Computed values

| formula | space group | system | theory | remark | result | measured |
|---|---|---|---|---|---|---|
| delta-yttrium dihydride | - | - | r2SCAN+D3 | - | mean atomic volume 11.6 Å³/atom | volume 12.02 Å³/atom (diffraction) |
| NaCaB5O6(OH)6·5H2O | P-1 | - | LAK | - | single-crystal elastic constant C33 70.9 GPa; single-crystal elastic constant C44 19.3 GPa; single-crystal elastic constant C66 13.6 GPa | - |
| Ba6SbB3S12 | P21/c | - | r2SCAN+D3 | - | unit-cell parameter a 12.899 Å; lattice parameter b 21.107 Å; c-axis length 8.402 Å; angle β between lattice vectors a and c 101.69 degrees | - |
| double hexagonal close-packed lanthanum | - | - | BLYP | - | single-crystal elastic constant C33 46.5 GPa; single-crystal elastic constant C44 12.5 GPa; single-crystal elastic constant C66 13.5 GPa | - |
| rock-salt titanium mononitride | - | - | BEEF-vdW | without LO-TO splitting | highest Γ-point phonon frequency 504 cm^-1 | - |
| CCoTS | I-42m | - | PBE0 | - | mean atomic volume 19.9 Å³/atom | volume 19.63 Å³/atom (diffraction) |
| D024 TiNi3 | - | - | vdW-DF2 | - | rigidity modulus μ of the isotropic aggregate 78.6 GPa; isotropic modulus of elasticity E 203 GPa; ν_iso 0.291; single-crystal elastic constant C11 276 GPa; single-crystal elastic constant C12 111 GPa; single-crystal elastic constant C13 97.3 GPa | - |
| cubic perovskite BZO | - | on the r2SCAN structure | r2SCANh | - | calculated direct gap E_g^dir 4.81 eV | smallest direct gap 4.89 eV (cubic perovskite, UV-visible transmittance) |